Computed values

According to r²SCAN, KTi3NbO9 [Pmn21, No. 31] has a volume of 13 A^3/atom.
According to r²SCAN, Sr5Hg2Si [I4/mcm, No. 140] has a volume of 35 A^3/atom.
According to HSE06, PbSn5N8 [F-43m, No. 216] has a volume of 13 A^3/atom.
According to r²SCAN+rVV10, P2O3S2 [C2, No. 5] has a volume of 19 A^3/atom. As measured, P2O3S2 (I-4c2) has a volume of 19.88 Å³/atom (diffraction).
According to r²SCAN, Ti6MoGe [I4/mmm, No. 139] has a volume of 16 A^3/atom.
According to r²SCAN, Li2CaY4Cu3 [P4/mmm, No. 123] has a volume of 24 A^3/atom.
At the r²SCAN+rVV10 level, K2Te2 [P-62m, No. 189] shows a volume of 42 A^3/atom. Measurements on K2Te2 (P-62m) find a volume of 43.66 Å³/atom (diffraction).
At the r²SCAN level, defect chalcopyrite HgGa2Se4 [I-4] shows a volume of 26 A^3/atom.
According to r²SCAN, ZnNbVO6 [Cm] has a volume of 12 A^3/atom.
According to r²SCAN, PbLaO2Cl [P21/m] has a volume of 23 A^3/atom.
According to r²SCAN, cubic Laves phase TiCo2 has a volume of 12 A^3/atom. Experimentally, it has a volume of 12.55 Å³/atom (diffraction).
According to r²SCAN, Ti36Al20N21 [P3m1, No. 156] has a volume of 13 A^3/atom.
According to PBEsol, CaGaSi [P-6m2, No. 187] has a volume of 21 A^3/atom.
According to r²SCAN+rVV10, CsPbF3 [R3c] has a volume of 21 A^3/atom. In the lab, CsPbF3 (R3c) shows a volume of 21.84 Å³/atom (diffraction).
At the r²SCAN level, ZrBe2P2 [P-3m1, No. 164] shows a volume of 14 A^3/atom.
According to vdW-DF3-opt2, Nb2CS2 [R-3m, No. 166] has a volume of 16 A^3/atom. In the lab, it shows a volume of 15.76 Å³/atom (diffraction).
At the r²SCAN level, NaCuCO3 [P21/m] shows a volume of 11 A^3/atom.
At the r²SCAN level, NaVB4 [P6/mmm, No. 191] shows a volume of 9 A^3/atom.
According to r²SCAN, CaPdP [P-6m2, No. 187] has a volume of 20 A^3/atom.
According to r²SCAN, ordered Ba0.875Ca0.125 [Im-3m, No. 229] has a volume of 62 A^3/atom.
According to r²SCAN, YTh2O [P-3m1, No. 164] has a volume of 27 A^3/atom.
At the r²SCAN level, MoAl5 [R-3c, No. 167] shows a volume of 15 A^3/atom. Experimentally, MoAl5 (R-3c) has a volume of 15.47 Å³/atom (diffraction).
At the r²SCAN+rVV10 level, AgSbS2 [Fdd2, No. 43] shows a volume of 22 A^3/atom. In the lab, AgSbS2 (C2/c) shows a volume of 23.17 Å³/atom (diffraction).
At the r²SCAN level, LiThCuP2 [P-3m1] shows a volume of 19 A^3/atom.